C₂SiZr (R3m)
functional: HSE
calculated smallest valence-to-conduction band gap at the same k-point: 0.406 eV

SnPtS4 (P-4m2), +3% uniaxial strain along [001]
functional: r2SCANh
calculated smallest valence-to-conduction band gap at the same k-point: 2.416 eV

C5H4N2O3Te2 (P-1), at 2 GPa
functional: HSEsol
calculated smallest valence-to-conduction band gap at the same k-point: 2.585 eV

In2Ga5P7 (R3m)
functional: LAK
calculated smallest valence-to-conduction band gap at the same k-point: 1.692 eV

In₂O₅Zn₂ (P-3m1)
functional: evGW0@r2SCAN
calculated smallest valence-to-conduction band gap at the same k-point: 2.543 eV

rhombohedral S (R-3), at 2 GPa
functional: HSE06+D3
calculated smallest valence-to-conduction band gap at the same k-point: 3.166 eV

CdSnTe₂ (P-4m2)
functional: GGA-PBEsol
remark: doubtful: the gap is so narrow that the bands may be crossed or inverted
calculated smallest valence-to-conduction band gap at the same k-point: 0.635 eV

AgBi3S5 (C2/m), +3% biaxial strain in the (100) plane
functional: HSE
calculated smallest valence-to-conduction band gap at the same k-point: 1.090 eV
measured: unstrained AgBi3S5 (C2/m): band gap = 0.6 eV (polycrystal, 295 K, diffuse reflectance absorption edge)